Within DFT (PBE), ordered ZnS$_{0.5}$Se$_{0.5}$ [P3m1, no. 156] is found to have a volume per atom of 21.8 A^3/atom. A neutral native O interstitial in ordered Cd$_{0.5}$Zn$_{0.5}$In$_{2}$O$_{4}$ [F-43m, no. 216] (28-atom cell, chemical potentials of the pure elements) was studied in LAK (remark: doubtful: it includes the strain energy of another functional's geometry), where its formation energy equals 1.75 eV. Within DFT (PBE), CrB-type zirconium monosilicide (010) (14.8 Å slab) is found to have a vacuum work function of 3.18 eV. Within DFT (PBEsol), a neutral Mo antisite on the S site (site 2 of 4) in ordered W$_{0.75}$Mo$_{0.25}$S$_{2}$ [Pmm2, no. 25] (24-atom supercell) is found to have a total magnetic moment per cell of 2 μB and a largest single-site spin moment (m$_{max}$) of 1.593 μB. An ultrathin sheet of S1 Sb2 Se1 Te1 [R3m, no. 160] (2L) was studied in r2SCAN+rVV10, where its theoretical VBM–CBM gap equals 0.62 eV. Within r2SCAN+D3(BJ), an ultrathin sheet of α-tin monoxide [P4/nmm, no. 129] (1L) (remark: doubtful: it includes the strain energy of another functional's geometry) is found to have a formation energy from the elements of -1.35 eV per atom. ordered GaSe$_{0.5}$S$_{0.5}$ [P-3m1, no. 164] was studied in PET-MAD-S 1.6 (machine-learned potential) (remark: doubtful: it includes the strain energy of another functional's geometry), where its formation energy from the elements equals -0.73 eV per atom. Ag3 Cl4 Cs1 [Pm-3m, no. 221] was studied in DFT (PBEsol), where its VRH shear modulus G equals 9.16 GPa, its E$_{VRH}$ equals 25.25 GPa, its max. Γ phonon freq. (computed cell) equals 292.8 cm^-1, its Poisson's ratio (Hill) equals 0.378, its longitudinal wave velocity of the polycrystalline aggregate equals 3.103 km s⁻¹ and its transverse wave speed c$_{T}$ in a polycrystalline solid equals 1.376 km s⁻¹. An ultrathin sheet of S6 Sn2 Ti1 [C2/m, no. 12] (2L) was studied in PBE+D3(BJ), where its electron affinity (EA) equals 5.88 eV. Within HSE06@PBE, hafnium germanate [Cmmm, no. 65] is found to have a theoretical widest band gap in the vicinity of the Fermi level of 3.188 eV and a theoretical electronic gap between occupied and empty levels of 3.188 eV. ordered Sr$_{2}$Al$_{0.5}$Ga$_{0.5}$TaO$_{6}$ [P4/m, no. 83] was studied in DFT (PBEsol), where its mass per unit volume equals 6.882 g/cm^3, its mean nearest-neighbor separation equals 2.085 Å, its a equals 5.508 Å, its unit-cell parameter c equals 7.963 Å, its average distance between Ga and its 6 nearest neighbours equals 2.003 Å and its average distance between Al and its 6 nearest neighbours equals 1.941 Å. Cl1 K2 P1 Pb1 (100) [Cmmm, no. 65] (6.5 Å slab) was studied in DFT (PBE), where its surface formation energy equals 0.01 J m-2. B1 scandium antimonide (001) (8.8 Å slab) was studied in DFT (PBEsol), where its DOS within ~0.2 eV of E$_{F}$ equals 0.179 states/eV per atom. Within CHGNet 0.3.0 (machine-learned potential), ordered Sn$_{0.5}$Ge$_{0.5}$S$_{0.5}$Te$_{0.5}$ (11-20) [R3m, no. 160] (8.3 Å slab) is found to have a surface formation energy of 0.02 J m-2. The (001) surface of MgCuAl2 [Cmcm] (10.6 Å film) was studied in rev-vdW-DF2, where its vacuum work function equals 4.33 eV. fct iron platinum was studied in DFT (PBEsol), where its total magnetic moment per atom equals 1.60 μ_B/atom. As measured, FePt (P4/mmm) has a net moment of 1.7 μB/atom.